| Crystal | Space group | Case | Method | Remark | Result | measured |
|---|---|---|---|---|---|---|
| Cd3STe2 | Imm2 | - | PBEsol+D3(BJ) | without LO-TO splitting | highest Γ-point phonon frequency 286 cm-1 | - |
| CuMgBa2 | R3m | - | MACE-MPA-0 (machine-learned potential) | - | C44 5.41 GPa; ν (Hill average) 0.261; longitudinal sound velocity v_l (polycrystalline) 2.194 km/s; transverse elastic wave velocity in the polycrystal 1.248 km/s; Θ_D (elastic) 119.1 K | - |
| Al2NiCo5 | I4/mmm | - | PBEsol+DMFT | - | largest long-lived d-shell local moment in the paramagnetic state 0.729 μ_B; largest instantaneous d-shell magnetic moment 1.553 μ_B; mass enhancement m*/m 2.171 | - |
| FeNb3 | Fm-3m | in the Nb3Ru lattice | HSE | - | DOS within ~0.2 eV of E_F 0.646 states/eV per atom; spin polarization near E_F -33.30 %; largest atomic spin magnetic moment 3.024 μ_B | - |
| dinickel germanide (Ni2Ge) | P-62m | - | r²SCAN | - | average volume per atom 12 Å³/atom | - |
| CdBa2H6 | P-3m1 | - | GGA-PBEsol | - | Θ_D (elastic) 337.4 K | - |
| kagome-staircase nickel orthovanadate | - | - | GGA-PBEsol | - | net magnetic moment μ 0.5 Bohr magnetons per atom | - |
| AuCs2Br | P4/mmm | - | WC | - | average volume per atom 37 Å³/atom | - |
| MoTiN | P4/nmm | - | GGA-PBEsol | - | C33 478.8 GPa; C44 102.8 GPa; ν (Hill average) 0.292; longitudinal sound velocity v_l (polycrystalline) 7.584 km/s; transverse elastic wave velocity in the polycrystal 4.111 km/s; Θ_D (elastic) 603.6 K | - |
| InGa4P2As3 | R3m | -1.2% biaxial strain in the (0001) plane | PBEsol+D3(BJ) | - | computed direct band gap 0.528 eV | - |
| Zn2MnBa2As2O2 | I4/mmm | -0.5% biaxial strain parallel to (001) | HSE | - | DOS within ~0.2 eV of E_F 0.032 states/eV per atom; spin polarization near E_F 52.82 %; largest atomic spin magnetic moment 4.296 μ_B; energy relative to the unstrained structure 0.521 meV atom⁻¹; average in-plane stress (tensile positive) -0.868 GPa | - |
| L12 Fe3Ga | Pm-3m | -2% biaxial strain in the (001) plane | HSE | - | net magnetic moment μ 2.1 Bohr magnetons per atom | - |
| Pd3LiNaO4 | Imm2 | - | HSE | - | Γ-point frequency of the computational cell's topmost phonon branch 636.0 cm-1 | - |
| ordered GaAs0.5Sb0.5 | P3m1 | uniaxially strained by +2.4% along [11-20], zero transverse strain | r²SCAN | - | mean nearest-neighbour distance 2.535 Å; shortest Ga–neighbor distance in the first coordination shell 2.470 Å; longest Ga bond length in the first coordination shell 2.680 Å | - |
| VMo2C2 | R-3m | in the Ta2VC2 lattice | GGA-PBEsol | - | phonon-limited basal-plane resistivity at 300 K 39.02 μΩ·cm; c-axis electron-phonon resistivity at 300 K 56.90 μΩ·cm; electron-phonon interaction constant lambda 1.149; mean free path of electrons at 300 K 1.914 nm | - |
| In3GaO6 | R3 | - | HSE | - | computed direct band gap 3.124 eV | - |
| CuNiLa2C | P4/mmm | - | DFT-LDA | - | DOS within ~0.2 eV of E_F 0.800 states/eV per atom | - |
| ordered SrS0.25Se0.75 | Pmmm | in the Ba4SSe3 lattice | HSE | - | computed VBM–CBM gap 3.2 eV | - |
| MoNb3CN2 | Imm2 | - | GGA-PBEsol | - | computed VBM–CBM gap 0.0 eV | - |
| gamma-TaNO | - | uniaxially strained by -1.5% along [001] | HSE | - | computed VBM–CBM gap 3.4 eV | unstrained TaNO (C2/m): band gap 2.03 eV (powder, optical) |
| NiCuIr2 | I-4m2 | - | HSE | without LO-TO splitting | highest Γ-point phonon frequency 247 cm-1 | - |
| Pd7Ti | I4/mmm | under biaxial strain of +2.4% in the (100) plane, other dimensions fixed | r²SCAN | - | min. optical phonon freq. at Γ (imag. as negative) 85.60 cm-1 | - |
| TaAlRu3 | Cmcm | - | GGA-PBEsol | - | formation energy -0.4 eV per atom | - |
| Pb3Ge2S3Se2 | R3m | - | HSE | doubtful: the cells may differ in a second way, such as a distortion that only some of them made, so their differences needn't come from the stated change | computed direct band gap 0.868 eV | - |